Calculated properties

Crystal & Symmetry & System & Theory & Remark & Result & measured \\
\hline
WMo3N4 & P-3m1, trigonal & neutral C at an interstitial site, pure-element reservoirs, 32-atom supercell & PET-MAD-S 1.6 (machine-learned potential) & - & defect formation enthalpy ΔHf 3.25 eV & - \\
Ge2SSe & Pmc2_1, orthorhombic & atomically thin sheet, 2-layer slab & optB86b-vdW & doubtful & E_vac − E_VBM 4.86 eV & Ge2SSe (alloy, Pnma): ionisation energy = 5.6 eV (XPS) \\
SnGeSc2Te5 & Cm, monoclinic & - & GGA-PBEsol & doubtful: it includes the strain energy of another functional's geometry & ΔE_mix vs. Cm Ge2Sc2Te5 and Cm Sn2Sc2Te5 4.593 meV/atom & - \\
AlBN2 & Cm & - & HSE06@PBE & - & computed energy band gap 3.67 eV & - \\
W2TiSnS8 & C2/m & - & LDA & doubtful: it includes the strain energy of another functional's geometry & heat of formation -0.80 eV/atom & - \\
body-centered cubic Au & - & (110) slab, thickness t = 7.0 Å & GGA-PBE & - & surface energy γ 0.78 J/m2 & Au (fcc, Fm-3m): mean surface energy = 1.4 J/m² (solid surface tension) \\
Ge2SbGaTe5 & P3m1, trigonal & - & LDA & - & electronic density of states near the Fermi level (within about 0.4 eV) 0.357 states/eV per atom & - \\
Sn5ZnO6 & Pmm2, orthorhombic & atomically thin sheet, 1L nanosheet & PBE+D3(BJ) & doubtful & electron affinity (EA) 2.48 eV & - \\
Cd3HgTe4 & P-43m, cubic & - & GGA-PBEsol & - & volume per atom 34.0 A^3/atom & - \\
WGeSi & I4mm, tetragonal & (110) slab, thickness t = 11.6 Å & r²SCAN & - & WF 4.33 eV & - \\
rock-salt HfN & Fm-3m & S substituting for N, 1 in 16 & WC & - & electronic density of states near the Fermi level (within about 0.4 eV) 0.288 states/eV per atom & - \\
Al2PAs & P3m1, trigonal & Te substitutional on P, +1.2% (0001) epitaxial strain, dopant fraction 1/9 & PBEsol+D3(BJ) & doubtful: it includes the strain energy of another functional's geometry & substitution energy E_sub 1.12 eV & - \\
wurtzite CdTe & P63mc & (10-10) surface, 16.2 Å film & HSE & - & computed direct band gap 1.852 eV & CdTe (P63mc): band gap = 1.47 eV (film, UV-Vis absorption) \\
ZnI2 & P4_2/nmc, tetragonal & atomically thin sheet, 1L nanosheet & LDA & - & computed direct band gap 2.874 eV & bulk ZnI2 (I41/acd): band gap = 4.75 eV \\
SiC & C2/m, monoclinic & (100) slab, thickness t = 14.9 Å & r²SCAN & - & surface energy γ 1.41 J/m2 & SiC (phase not stated): mean surface energy = 2.8 J/m² (ceramic) \\
fcc La & - & - & GGA-PBE & - & electronic density of states near the Fermi level (within about 0.2 eV) 1.802 states/eV per atom; average Fermi velocity 4.491 10⁵ m/s & - \\
CSi4 & C2/m & (110) surface, 7.1 Å film & GGA-PBE & - & average nearest-neighbor distance 2.072 Å; height difference between the highest and lowest nuclei in the film 7.438 Å; minimum nearest-neighbour distance 1.338 Å & - \\
6H-ZnS & - & - & LAK & - & computed direct band gap 3.242 eV & band gap = 3.84 eV (6H) \\
Sn2SiGeO8 & Pm & - & GW (G₀W₀@PBEsol) & - & computed energy band gap 2.85 eV & - \\
ZrSiO4 & I-4m2, tetragonal & (100) slab, thickness t = 3.8 Å & GGA-PBE & - & electron affinity (EA) 3.61 eV & - \\
Ga3AlIn2N6 & P31m, trigonal & (10-10) slab, thickness t = 9.9 Å & optB88-vdW & doubtful: it includes the strain energy of another functional's geometry & surface energy γ 1.69 J/m2 & - \\
FeGa3 & P4_2/mnm, tetragonal & - & SCAN & doubtful: it includes the strain energy of another functional's geometry & heat of formation -0.19 eV/atom & formation enthalpy = -99.2 kJ/mol (powder, 298 K, direct synthesis calorimetry) \\
ZnSiP2 & P3m1 & (11-20) surface, 7.5 Å film & PBE+D3(BJ) & doubtful: it includes the strain energy of another functional's geometry & surface energy γ 0.76 J/m2 & - \\
gray As & - & (11-20) slab, thickness t = 5.7 Å & vdW-DF2 & doubtful: the k-points may have missed a band edge, or a crossing of bands & E_vac − E_VBM 4.90 eV & - \\